First-principles data

Task: estimate the LDA result for CSi11 (R3).
Answer: mass density 2.518 g cm⁻³, mean NN distance 2.144 Å, cell parameter a 6.347 Å, c lattice constant 18.20 Å and C-site bond length averaged over the 4 nearest neighbours 1.952 Å

Task: estimate the PBEsol result for SbTaBi₂I₂ (P6̄m2, No. 187).
Answer: theoretical VBM–CBM gap 0.00 eV

Task: estimate the SevenNet-0 (machine-learned potential) result for alpha-MoB₂ (P6/mmm, No. 191).
Answer: volume per atom 8.9 Å³ per atom
Measurements on it find a volume of 8.27 Å³/atom (diffraction).

Task: estimate the MACE-MPA-0 (machine-learned potential) result for ZrMoCoSi₂ (I4̄m2, No. 119) (+1% biaxial strain in the (001) plane, other dimensions held).
Answer: strain energy per atom 3.381 meV/atom and avg. in-plane stress (+ = tension) 3.470 GPa

Q: What does Stillinger-Weber (force field) give for Cd₃ZnSe₄ (P3m1, No. 156) (+4.5% uniaxial strain along [11-20])?
A: The volume per atom is 26.9 Å³ per atom.

Task: estimate the PBEsol+SOC result for TlAs (Pm-3m).
Answer: electronic density of states near the Fermi level (within about 0.2 eV) 0.607 states/eV per atom

Task: estimate the PBEsol result for Sn2Si3C5 (R3m).
Answer: ΔHf 0.31 eV/atom

Q: What does rev-vdW-DF2 give for ε-TiH2 (I4/mmm) (remark: without LO-TO splitting)?
A: The maximum zone-center phonon frequency (no LO-TO splitting) is 1389 1/cm.

Q: What does AM05 give for Fe₂GeS₂Se (Pc, No. 7) (-2.4% uniaxial strain along [001]) (remark: doubtful)?
A: The hole effective mass (harmonic mean over directions) is 0.551 m_e.

Q: What does SevenNet-0 (machine-learned potential) give for HfNiGe₂ (Pmn2₁, No. 31) (+1.2% uniaxial strain along [001])?
A: The volume per atom is 16.4 Å³ per atom.

Task: estimate the PBE result for Ag₂ZnO₂ (P2₁/c, No. 14) (+1% biaxial strain in the (100) plane).
Answer: distance from oxygen to the furthest atom in its first coordination sphere 2.257 Å and (100) out-of-plane strain -1.330 %

Q: What does PBE give for Nb₂RuIrO₈ (Cmmm, No. 65) (+1.5% uniaxial strain along [010])?
A: The volume per atom is 11.6 Å³ per atom.

Q: What does LDA give for a sheet of ZrTiSe4 (+0.8% biaxial strain in its plane) (remark: doubtful: it includes the strain energy of another functional's geometry)?
A: The strain energy per atom is 9.066 meV/atom.

Q: What does SevenNet-l3i5 (machine-learned potential) give for cotunnite (PbCl2) (Pnma) (-1.6% uniaxial strain along [100])?
A: The strain energy per atom is 0.491 meV/atom and the uniaxial stress σ (positive in tension) is -0.348 GPa.

Task: estimate the PET-MAD-S 1.6 (machine-learned potential) result for Hf₃ZrO₈ (P4̄m2, No. 115) (-0.5% biaxial strain in the (100) plane).
Answer: strain energy per atom 0.470 meV/atom and avg. in-plane stress (+ = tension) -1.480 GPa

Task: estimate the r2SCAN+rVV10 result for RbCuMnN₂ (P4̄m2, No. 115) (at 6 GPa).
Answer: electronic density of states near the Fermi level (within about 0.2 eV) 0.322 states/eV per atom, near-EF spin polarization 100 % and maximum spin magnetic moment on a single atom 3.259 Bohr magnetons